First-principles data

| crystal | space group | case | measured | method | remark | result |
|---|---|---|---|---|---|---|
| cubic Nb | Im-3m | substitutional Zr, 1-in-32 replacement | - | PBE | - | a 3.315 Å; average distance from the dopant site to its 8 nearest neighbors 2.925 Å; change in cell volume per atom 0.711 % |
| InGa4P5 | R3m | (11-20) surface, 7.8 Å film | - | PBEsol | - | EA 4.2 eV |
| rhombohedral Sn2SeTe (11-20) surface | R-3m | d_slab = 6.5 Å | - | PBE | - | work function 4.2 eV |
| zirconium nitride (ZrN) | - | (10-10) slab, ~8 Å thick, outermost N replaced by As | - | LDA | - | electronic density of states near the Fermi level (within about 0.2 eV) 0.474 states/eV per atom |
| monoclinic PbSb2O3S3 | Cm | Ge replacing Sb, 1-in-6 replacement | - | LDA | - | calculated maximum bandgap in the neighbourhood of the Fermi energy 0.956 eV; calculated gap between the highest occupied and lowest unoccupied levels 0.000 eV |
| trigonal ZrSeTe | P3m1 | two-dimensional crystal, 2 ML | - | PBE+D3(BJ) | doubtful | work function 4.9 eV |
| antiperovskite Ti3AlN | - | - | - | LAK | - | volume per atom 14 Å³ per atom |
| orthorhombic intermetallic Fe2PtNi (110) surface | Pmmm | d_slab = 8.6 Å | - | WC | doubtful: it includes the strain energy of another functional's geometry | surface energy per unit area 2.5 J/m2 |
| CdZn4S4Te | Cm | neutral Te-on-S antisite (site 4 of 4), 30-atom cell | - | PBE0 | - | calculated maximum bandgap in the neighbourhood of the Fermi energy 1.847 eV; calculated gap between the highest occupied and lowest unoccupied levels 1.847 eV |
| trigonal niobium tantalum carbide (NbTaC) | P3m1 | (11-20) surface, d_slab = 7.8 Å | - | r2SCAN | doubtful: it includes the strain energy of another functional's geometry | surface energy per unit area 3.4 J/m2 |
| trigonal cadmium zinc telluride (CdZnTe2) | P3m1 | (11-20) surface, d_slab = 8.8 Å | - | PBE+D4 | - | E_vac − E_VBM 5.4 eV |
| orthorhombic PtGe | - | - | volume 16.14 Å³/atom (diffraction) | PET-OMat-S (machine-learned potential) | - | volume per atom 17 Å³ per atom |
| 2H-SiC | P6_3mc | Ge replacing C, 1-in-18 replacement | - | PET-OMat-S+D3(BJ) (machine-learned potential) | - | substitutional energy 4.1 eV |
| hexagonal tungsten molybdenum sulfide (WMoS4) | P-6m2 | at a (0001) biaxial strain of +2% | unstrained WMoS4 (alloy, P63/mmc): band gap 1.4 eV (photoluminescence at ambient conditions) | PBE+D3(BJ) | - | calculated maximum bandgap in the neighbourhood of the Fermi energy 0.601 eV; calculated gap between the highest occupied and lowest unoccupied levels 0.601 eV |
| β-Si3N4 | - | - | Si3N4 (amorphous): band gap 5.0 eV (stoichiometric) | GFN1-xTB (tight binding) | - | calculated maximum bandgap in the neighbourhood of the Fermi energy 4.865 eV; calculated gap between the highest occupied and lowest unoccupied levels 4.865 eV |
| trigonal hafnium tungsten aluminum carbide (Hf3W3Al2C4) | P3m1 | - | - | PBEsol | - | a 3.123 Å; lattice parameter c 19.07 Å |